When the BaSi<sub>2</sub>(11-20) surface (P6/mmm, hexagonal) (thickness t = 10.2 Å) is calculated with LDA, the mean distance to the nearest neighbour is 2.700 Å, the distance between the film's outermost nuclei is 8.652 Å and the shortest distance between two atoms is 2.342 Å.
We ran r²SCAN on ordered TiSi<sub>0.75</sub>Ge<sub>0.25</sub> (Fmmm, orthorhombic) and found that its density of states within about 0.4 eV of the Fermi level is 0.565 states/eV per atom.
When Br substituting for Te (site 1 of 3) in Zn2SeTe (Pm) (1 in 6) is calculated with GGA-PBEsol, the lattice constant a is 7.209 Å, the lattice constant b is 4.150 Å, the lattice constant c is 10.14 Å, the mean distance from the doped site to its 4 nearest neighbours is 2.683 Å and the change in volume per atom is 0.860 %.
When a two-dimensional crystal of O<sub>4</sub>Pb<sub>3</sub>Sn (Pm, monoclinic) (number of layers: 2) is calculated with HSE (remark: doubtful), the electron affinity is 3.1 eV.
When a two-dimensional crystal of In<sub>2</sub>Te<sub>5</sub> (Cmc2<sub>1</sub>, orthorhombic) (1-layer slab) is calculated with HSE06@PBE, the calculated smallest direct gap is 1.860 eV.
We ran MACE-MPA-0 (machine-learned potential) on InO<sub>3</sub>Sc (R3c, rhombohedral) and found that its formation energy is -2.7 eV/atom.
When zinc-blende CdSe (F-43m) is calculated with PET-OMat-S (machine-learned potential), the volume is 30 Å³/atom. Experimentally, CdSe (P63mc) has a volume of 28.05 Å³/atom (diffraction).
We ran GGA-PBEsol on the CoHfSi(110) surface (F-43m, cubic) (thickness t = 4.0 Å) and found that its work function is 3.5 eV.